WO$_{2}$Br$_{2}$ (Fmm2, No. 42) was studied in r2SCAN+D4, where its density equals 5.55 g/cm³ and its energy above competing phases equals -31 meV/atom.
Ag$_{2}$PdCl$_{4}$ (silver palladium chloride) (Cmce, No. 64) was studied in DFT (r2SCAN), where its net magnetic moment equals 0.00 μB per atom.
Within r2SCAN+rVV10, Hg$_{2}$Sn$_{3}$S$_{8}$ (mercury tin sulfide) (C2/m, No. 12) (remark: without LO-TO splitting) is found to have a highest zone-center phonon frequency of 353 cm⁻¹.
Cu2Ge4SiSe7 (Imm2) was studied in r2SCAN, averaged at 300 K, where its mean hole mass equals 0.44 mₑ.
Within r2SCAN+rVV10, HfSiTe (P4/nmm) is found to have a calculated band gap of 0.00 eV.
Ho$_{2}$InGe$_{2}$ (holmium indium germanide) (P4/mbm, No. 127) was studied in DFT-PBEsol, where its mean linear thermal expansion at 300 K in the full quasi-harmonic approximation by PBEsol equals 16.4 10⁻⁶/K and its share of the other modes' expansion at 300 K that stiffening modes cancel, by PBEsol equals 0.0 %.
Lu2Sn2O7 (Fd-3m) (temperature: 300, mass of: Lu, mass: 45.0) was studied in Boltzmann equation in r2SCAN, with Lu's mass set to 45, where its share of the lattice thermal conductivity that is tunnelling between modes at 300 K by the Boltzmann equation in r2SCAN, with one element's mass changed equals 18 %, its share of the heat-carrying phonons' scattering that is by four-phonon collisions at 300 K by the Boltzmann equation in r2SCAN, with one element's mass changed equals 10 % and its free path beyond which half of the heat is carried at 300 K by the Boltzmann equation in r2SCAN, with one element's mass changed equals 53.6 nm.
Rh$_{2}$CoAl intermetallic (Fm$\bar{3}$m, No. 225) was studied in DFT (r2SCAN), where its formation energy equals -0.54 eV per atom.
Within r2SCAN+rVV10, BaIBr (Pnma, No. 62) is found to have a static dielectric constant of 8.7. In the lab, it shows a static permittivity of 9.93 (orthorhombic, capacitance measurement).
Within DFT-PBEsol, NaPd$_{2}$Sb (sodium palladium antimonide) (Fm$\bar{3}$m, No. 225) is found to have a net magnetic moment of 0.00 μB per atom.
NaNbWB$_{6}$ (sodium niobium tungsten boride) (R3m, No. 160) was studied in phonons alone in r2SCAN, at 300 K, where its mean free path of electrons at 300 K in r2SCAN equals 22.9 nm.
Within DFT (r2SCAN), BaHo2O4 (Pnma) is found to have a density of 8.23 g/cm³ and an energy above competing phases of -21 meV/atom.
Within r2SCAN+U, LiCo$_{2}$O$_{4}$ (lithium cobalt oxide) (Imma, No. 74) is found to have a largest atomic moment of 1.07 μB, a magnetisation of 0.00 T and a lead of parallel spins over the best other order of -18 meV per magnetic atom.
CsGaO2 (I-42d) (gap: G0W0) was studied in the Bethe-Salpeter equation (on r2SCAN's bands), where its binding energy of the lowest singlet exciton by the Bethe-Salpeter equation equals 0.476 eV and its height of the lowest singlet exciton above the lowest triplet equals 182.1 meV.
Within r2SCAN+rVV10, CsS$_{2}$O$_{3}$ (C2, No. 5) is found to have a volume of 21.8 Å³ per atom.
WAs$_{2}$ (tungsten arsenide) (C2/m, No. 12) was studied in r2SCAN with spin-orbit coupling, where its inversion energy by r2SCAN (negative if inverted) equals 0.20 eV.
hexagonal ScRuSi was studied in r2SCAN with spin-orbit coupling, where its mean spin splitting at the Fermi level in r2SCAN equals 20 meV.
AcAl2Si2 (P-3m1) was studied in DFT-PBEsol, where its formation energy equals -0.37 eV per atom.
CsCu2S2 (Pnnm) was studied in r2SCAN+rVV10, where its density equals 4.85 g/cm³, its cohesive energy equals 3.73 eV/atom and its states at Fermi level equals 0.423 per eV per atom.
BiSnTe (bismuth tin telluride) (P3m1, No. 156) was studied in r2SCAN+rVV10, where its volume equals 31.3 Å³ per atom.
Within hybrid DFT (HSE06), NaSr$_{2}$As (sodium strontium arsenide) (R$\bar{3}$m, No. 166) is found to have a calculated band gap of 0.00 eV.
K3Pd6B2 (R-3m) was studied in DFT (r2SCAN), where its formation energy equals -0.17 eV per atom.
Within r2SCAN+rVV10, BaInGeH (P3m1, No. 156) is found to have a formation energy of -0.59 eV per atom.
NaN$_{3}$ (sodium nitride) (P$\bar{6}$m2, No. 187) was studied in r2SCAN, of the electrons alone, at long wavelengths, where its refractive index equals 1.514 and its birefringence equals 0.408. When NaN3 (R-3m) is measured, the refractive index is 1.38 (in the basal plane) and the size of the birefringence is 0.36 (at 589 nm).